SrSi6N8 (Imm2): calculated and measured properties

Volume. Calculations give 12.01 Å³/atom with PET-OMat-S (machine-learned potential), 11.77 Å³/atom with DFT-PBEsol, 11.74 Å³/atom with DFT-r2SCAN, 12.01 Å³/atom with DFT-PBE, 12.03 Å³/atom with MACE-MPA-0 (machine-learned potential), 11.73 Å³/atom with PET-MAD-S 1.6 (machine-learned potential), 11.71 Å³/atom with DFT-HSE06, 11.6 Å³/atom with PBEsol+D3(BJ) and 11.67 Å³/atom with r2SCAN+rVV10. In the lab it is 11.64 Å³/atom (diffraction).

Band gap. Calculations give 3.13 eV with PBEsol+D3, 5.24 eV with GW (G₀W₀@r2SCAN), 3.71 eV with DFT-r2SCAN, 3.22 eV with DFT-PBE, 4.45 eV with mBJ, 3.67 eV with r2SCAN+rVV10, 5.39 eV with DD-RSH-CAM, 3.17 eV with WC, 5.18 eV with PBE0@PBE, 5.24 eV with G₀W₀@r2SCAN, 3.12 eV with DFT-PBEsol, 4.45 eV with DFT-HSE06, 5.38 eV with DD-r2SCANH with spin-orbit coupling and 5.63 eV with GLLB-SC. In the lab it is 3.6 eV (powder, diffuse reflectance edge).